Simulation summary

compound; symmetry; system; functional; remark; result; measured
ZnGa₆SiN₈; P4̄2m, tetragonal; -; PBEsol; -; "min. optical phonon freq. at Γ (imag. as negative) 141.6 1/cm; average electronic part of the relative permittivity 5.921; κ_l,avg (300 K) 66.90 W m⁻¹ K⁻¹; lattice thermal conductivity κ_⊥ (normal to c) at room temperature 67.47 W m⁻¹ K⁻¹; c-axis component of the lattice thermal conductivity tensor at room temperature 65.76 W m⁻¹ K⁻¹; mean κ_lat of the monoisotopic crystal at room temperature 70.82 W m⁻¹ K⁻¹"; -
SrCaAgP; F-43m; -; PBEsol; without LO-TO splitting; highest phonon wavenumber at q = 0 (without LO–TO splitting) 163 1/cm; -
SrAgIrGe₂; I4̄m2, tetragonal; -; r²SCAN; -; "N(E) within ~0.2 eV of E_F 0.498 states/eV per atom; direction-averaged Drude plasma frequency 4.768 eV; intraband plasma energy for polarisation parallel to the basal plane 4.772 eV; c-axis unscreened plasma energy 4.761 eV; directionally averaged resistivity–mean free path product 14.19 10⁻¹⁶ Ω m²; in-plane ρ_0 × λ (⊥ c) 13.65 10⁻¹⁶ Ω m²"; -
MgAlGaSnAs₄; I4̄, tetragonal; -; r²SCAN; without LO-TO splitting; highest phonon wavenumber at q = 0 (without LO–TO splitting) 335 1/cm; -
HfVAl2; P4/mmm; -; HSE06; -; atomic volume 16 Å^3/atom; -
LaMo₂Sn₂C; P4/mmm, tetragonal; -; HSE12s; -; calculated band gap 0.0 eV; -
PbSi5; C2/m; +2.4% biaxial strain in the (001) plane; HSE06; -; calculated band gap 0.7 eV; -
YMgAl₄; F4̄3m, cubic; -; MACE-MPA-0 (machine-learned potential); -; E_f -0.3 eV atom⁻¹; -
Zr3GeO8; Pmmm; -; HSE06; -; atomic volume 12 Å^3/atom; Zr3GeO8 (I-42m): volume = 10.91 Å³/atom (diffraction)
Zn6S3Se2Te; P3m1; -0.75% biaxial strain in the (0001) plane; SevenNet-l3i5+D3(BJ) (machine-learned potential); without LO-TO splitting; highest phonon wavenumber at q = 0 (without LO–TO splitting) 318 1/cm; -
HgZn4Te5; R3m; -; HLE17; -; calculated band gap 0.9 eV; -
MnFe; P4/mmm, tetragonal; -; PBEsol+DMFT; -; calculated band gap 0.0 eV; -
WPt₂Ni; I4/mmm, tetragonal; in the WRu₂Ni lattice; LDA; -; "N(E) within ~0.2 eV of E_F 0.660 states/eV per atom; average band velocity magnitude at E_F 3.562 10⁵ m/s; largest single-site spin moment (m_max) 0.000 Bohr magnetons"; -
In₂Ga₂S₃Se; R3m, rhombohedral; +1% equibiaxial strain in (0001); r2SCAN+D3(BJ); without LO-TO splitting; highest phonon wavenumber at q = 0 (without LO–TO splitting) 319 1/cm; -
SnPb₅S₂Te₄; Cm, monoclinic; -; PBEsol; -; calculated band gap 0.4 eV; -
BaSi₂ (barium disilicide); P4₃32, cubic; -1% equibiaxial strain in (111); LDA; without LO-TO splitting; highest phonon wavenumber at q = 0 (without LO–TO splitting) 391 1/cm; BaSi2 (orthorhombic, Pnma): highest zone-centre phonon = 486 cm⁻¹ (film, Raman microscopy)
Pb₂SnSe₂Te; P3̄m1, trigonal; -; PBEsol; -; atomic volume 29 Å^3/atom; -
Mg₃Zn₃S₂Te₃Se; Cm, monoclinic; -; PET-MAD-S 1.6 (machine-learned potential); -; "arithmetic mean of the Voigt and Reuss shear moduli 20.76 GPa; Young's modulus (Voigt–Reuss–Hill average) 54.53 GPa; highest Γ-point phonon frequency of the simulation cell 331.0 1/cm; energy relative to the composition-weighted average of Mg₃Zn₃S₂Te₄ and Mg₃Zn₃S₂Se₄ in their Cm forms 16.54 meV/atom; ν_H 0.313; longitudinal acoustic velocity (polycrystalline average) 4.277 km s⁻¹"; -
MgZnS2; I-42d; at 1 GPa; PBEsol; -; calculated lowest direct bandgap 2.747 eV; -
TiIrCoAl; F4̄3m, cubic; 12 GPa; r²SCAN; -; "N(E) within ~0.2 eV of E_F 0.261 states/eV per atom; average band velocity magnitude at E_F 4.622 10⁵ m/s; spin polarization near E_F 99.98 %; largest single-site spin moment (m_max) 1.215 Bohr magnetons"; -
Zr8TaW; P-1; -; HSE06; -; incompressibility 100 GPa; -
BaSrScSbO₆; Cm, monoclinic; -; HSE06; doubtful: the cell and its end members may not have kept one structure; energy relative to the composition-weighted average of Sr₂ScSbO₆ and Ba₂ScSbO₆ in their C2/m forms 10.85 meV/atom; -
SbSeO; I4/mmm, tetragonal; in the BiSeO lattice; M06-SX; -; calculated band gap 0.6 eV; -
TaSc₂Ru₃; P4/mmm, tetragonal; -; PET-MAD-S 1.6 (machine-learned potential); -; "arithmetic mean of the Voigt and Reuss shear moduli 91.08 GPa; Young's modulus (Voigt–Reuss–Hill average) 227.1 GPa; elastic modulus C11 343.4 GPa; elastic modulus C12 70.44 GPa; elastic modulus C13 52.41 GPa; elastic modulus C33 310.8 GPa"; -